Computed values

InGa₄P₂As₃ (I-4m2, tetragonal), Pb substituting for Ga (Pb_{Ga}) (next to 4 As), on 1 of 20 sublattice sites by GGA-PBEsol => calculated largest E_g near the Fermi energy 0.362 eV, calculated energy gap between occupied and unoccupied states 0.000 eV
MgHgZn4Te6 (P3m1), Au substituting for Mg, 1 in 4 by GGA-PBEsol => calculated largest E_g near the Fermi energy 0.554 eV, calculated energy gap between occupied and unoccupied states 0.000 eV
ZnIn₂MnO₆ (R3, rhombohedral) by GGA-PBEsol => calculated largest E_g near the Fermi energy 1.660 eV, calculated energy gap between occupied and unoccupied states 1.660 eV
GaBP₂ (Pmc2₁, orthorhombic), Sb substituting for P (Sb_{P}) (site 2 of 2), on 1 of 16 sublattice sites by HSE => calculated largest E_g near the Fermi energy 0.785 eV, calculated energy gap between occupied and unoccupied states 0.785 eV
GeTe₂ (germanium ditelluride) (I-4, tetragonal) by HSE => calculated largest E_g near the Fermi energy 0.216 eV, calculated energy gap between occupied and unoccupied states 0.216 eV; vs expt.: GeTe2 (cubic): optical gap 0.7 eV (film, annealed at 200 °C, crystallised, some Te-Te bonds, Tauc plot)
Mg₆TiO₈ (Fm-3m, cubic), neutral interstitial H (Hᵢ), 30-atom supercell by HSE => calculated largest E_g near the Fermi energy 3.938 eV, calculated energy gap between occupied and unoccupied states 0.523 eV, total magnetic moment per cell 1 Bohr magnetons, maximum local spin moment 0.844 Bohr magnetons
YTaN₂O (Pmc2₁, orthorhombic), Sc substituting for Y (Sc_{Y}) (next to 6 N and 2 O), on 1 of 8 sublattice sites by HSE => calculated largest E_g near the Fermi energy 2.509 eV, calculated energy gap between occupied and unoccupied states 2.509 eV; vs expt.: undoped YTaN2O (alloy, Pnma): band gap 2.1 eV (diffuse reflectance)
In₂Ga₄PAs₅ (P3m1, trigonal), neutral As-on-Ga antisite defect (As_{Ga}) (site 3 of 4), 36-atom supercell by HSE (remark: doubtful) => calculated largest E_g near the Fermi energy 0.325 eV
Sc₃Al₃N₂O₆ (C2/m, monoclinic), Y substituting for Sc (Y_{Sc}) (4-fold site), on 1 of 6 sublattice sites by HSE => calculated largest E_g near the Fermi energy 4.173 eV, calculated energy gap between occupied and unoccupied states 4.173 eV
Cs₄HgP₂ (R-3m, rhombohedral), neutral P-on-Hg antisite defect (P_{Hg}), 28-atom supercell by HSE => calculated largest E_g near the Fermi energy 0.859 eV, calculated energy gap between occupied and unoccupied states 0.859 eV, total magnetic moment per cell 1 Bohr magnetons, maximum local spin moment 0.179 Bohr magnetons
CrF6MgRb (P312), potassium at the rubidium position, 25% K by SCAN0 => calculated largest E_g near the Fermi energy 7.795 eV, calculated energy gap between occupied and unoccupied states 7.795 eV, total magnetic moment per cell 12 Bohr magnetons, maximum local spin moment 2.871 Bohr magnetons
titanium(IV) oxide-II (Pbcn, orthorhombic), La substituting for Ti (La_{Ti}), on 1 of 8 sublattice sites by r²SCAN => calculated largest E_g near the Fermi energy 2.345 eV, calculated energy gap between occupied and unoccupied states 0.135 eV; vs expt.: TiO2 (Pbcn): band gap 3.18 eV (powder, nanostructure, valence-loss EELS and UV-VIS diffuse reflectance)